First-principles data

When Nb3AlC2 in P6_3/mmc, hexagonal is calculated with r2SCAN meta-GGA, the surface energy of the easiest face's energetically favored termination at the upper limit of the C chemical potential is 2.15 J m⁻² and the C-rich-limit work function ϕ of the energetically favoured termination of the easiest-to-form face is 3.95 eV.
When PrZn8Ti7F48 in R-3 is calculated with r2SCAN meta-GGA, the shear elastic modulus is 25 GPa and the Young's modulus of elasticity is 53 GPa.
As measured, BaZrO3 (perovskite, Pm-3m) has a band gap of 5.0 eV (powder, optical spectroscopy). When BaZrO3 in I4/mcm, tetragonal is calculated with HSE06 hybrid DFT, the calculated energy band gap is 4.70 eV.
We ran r2SCAN+rVV10 on CrBr2Cl in C2/m, monoclinic and found that its formation energy from the elements is -1.24 eV per atom.
When Ag3ZnIn3 in R-3, rhombohedral is calculated with r2SCAN meta-GGA, the D_calc is 8.11 g/cm^3, the energy relative to competing phases is 49 meV/atom, the cohesive energy per atom is 2.48 eV per atom and the N(E_F) is 0.23 per eV per atom.
We ran r2SCAN+rVV10 on AlGeTe in R-3m, rhombohedral and found that its D_calc is 4.47 g/cm^3, its energy relative to competing phases is -36 meV/atom and its cohesive energy per atom is 3.76 eV per atom.
When Hf2TiO6 in Pbcn, orthorhombic (gap: HSE06, wavelength: 589, thickness: 500) is calculated with r2SCAN with independent particles and HSE06's gap, where absorption reaches 1 per μm (remark: by direct transitions alone, 0.06 eV above the indirect gap), the optical absorption edge taken at α = 1 μm⁻¹ is 5.18 eV.
We ran HSEsol on Ag16Ga7Al8BSe32 in I-4, tetragonal and found that its formation energy from the elements is -0.63 eV per atom.